huntite-type YAB / vdW-DF-cx, Reuss's bound, as under hydrostatic pressure / bulk modulus: 186 GPa
ulexite (NaCaB5O6(OH)6·5H2O) / rev-vdW-DF2 / bulk modulus: 40 GPa
B2 TiCo (space group Pm-3m) / rev-vdW-DF2 / bulk modulus: 171 GPa; vs measured: bulk modulus = 154 GPa
wurtzite beryllium oxide, at the r²SCAN equilibrium geometry / RPA / bulk modulus: 223 GPa; vs measured: bulk modulus = 224 GPa (polycrystal, 293 K)
mcconnellite (cuprous chromite) / MS2 / bulk modulus: 171 GPa; vs measured: bulk modulus = 156 GPa (delafossite, powder, 298 K, 3rd-order Birch-Murnaghan fit, high-pressure XRD)
fluorite-type AuGa2 / rVV10 / bulk modulus: 59 GPa
alpha-manganese(II,III) oxide / PBE / bulk modulus: 117 GPa; vs measured: bulk modulus = 137 GPa (hausmannite, powder, isothermal, pressure derivative assumed 4, static compression)
pyrite-type NiS2 (space group Pa-3) / optB88-vdW / bulk modulus: 97 GPa; vs measured: bulk modulus = 109 GPa (vaesite, linear P-V fit to 4 GPa, static compression)